DFT results

Within r2SCAN+rVV10, CsSrNbS$_4$ (P2$_1$/m) is found to have a V/N of 31 Å³ per atom. Within r2SCAN+rVV10, La4Mn2As5 (P-3m1) is found to have a V/N of 26 Å³ per atom. Cs$_2$SnW$_3$O$_{12}$ (C2) was studied in DFT (r2SCAN), where its V/N equals 16 Å³ per atom. V$_6$MoMn (P4/mmm) was studied in DFT (r2SCAN), where its V/N equals 13 Å³ per atom. Within DFT (r2SCAN), TiMoGe (Pnma) is found to have a V/N of 16 Å³ per atom. RbLiZrS$_3$ (P2$_1$/m) was studied in DFT (r2SCAN), where its V/N equals 24 Å³ per atom. Ti$_2$Ge (Pnma) was studied in DFT (r2SCAN), where its V/N equals 16 Å³ per atom. Rh$_2$Ga$_9$ (Pc) was studied in DFT (r2SCAN), where its V/N equals 16 Å³ per atom. Measurements on it find a volume of 16.40 Å³/atom (diffraction). Within DFT (r2SCAN), Pd$_{15}$ZnBi$_4$ (P4/mmm) is found to have a V/N of 17 Å³ per atom. CoScF$_5$ (C2/c) was studied in r2SCAN+U, where its V/N equals 14 Å³ per atom. Within DFT (r2SCAN), Mg$_{13}$Ag$_3$ (P-6m2) is found to have a V/N of 20 Å³ per atom. NbRuRhSn (I-4m2) was studied in DFT (r2SCAN), where its V/N equals 16 Å³ per atom.